Computed values

When ordered Hf0.5Ti0.5O2 [P-4m2] is calculated with PBEsol+U, the calculated minimum vertical band gap is 2.904 eV.
We ran GW (G₀W₀@PBE) on ordered Sn0.25Ge0.75O2 [C2/m] and found that its calculated minimum vertical band gap is 3.513 eV.
When ordered Si0.5Ge0.5 [I-4m2] is calculated with HSE06@PBE, the calculated minimum vertical band gap is 1.115 eV.
When B2NP [P3m1] is calculated with BLYP, the calculated minimum vertical band gap is 1.199 eV.
When PbSnSr2O6 [P4/mmm] is calculated with DFT-r2SCAN (remark: doubtful: the gap is so narrow that the bands may be crossed or inverted), the calculated minimum vertical band gap is 1.255 eV.
When wurtzite GaN [P63mc] is calculated with B3LYP, the calculated minimum vertical band gap is 3.179 eV. In experiments on it, the band gap is 3.3 eV (wurtzite).
We ran HSE06@PBE on NbTaMgO6 [P42nm] (+2.25% biaxial strain in the (001) plane) and found that its calculated minimum vertical band gap is 4.335 eV.
When MoO2Br2 [Cc] (+3% shear strain between [001] and [010]) is calculated with HSE06@PBE, the calculated minimum vertical band gap is 2.314 eV.
When Bi3SbS6 [R3m] is calculated with HSEsol, the calculated minimum vertical band gap is 0.840 eV.
When In2AlSb3 [I-4m2] (-0.5% biaxial strain in the (001) plane) is calculated with GLLB-SC, the calculated minimum vertical band gap is 0.634 eV.
When SnTiBa2O6 [P4/mmm] (+1% biaxial strain in the (001) plane) is calculated with DFT-HSE06, the calculated minimum vertical band gap is 3.392 eV.
We ran PBE0@PBE on chalcopyrite GaAgSe2 (+0.8% uniaxial strain along [100]) and found that its calculated minimum vertical band gap is 1.900 eV. Experiment gives unstrained GaAgSe2 (I-42d) a band gap of 1.8 eV (powder, optical band gap).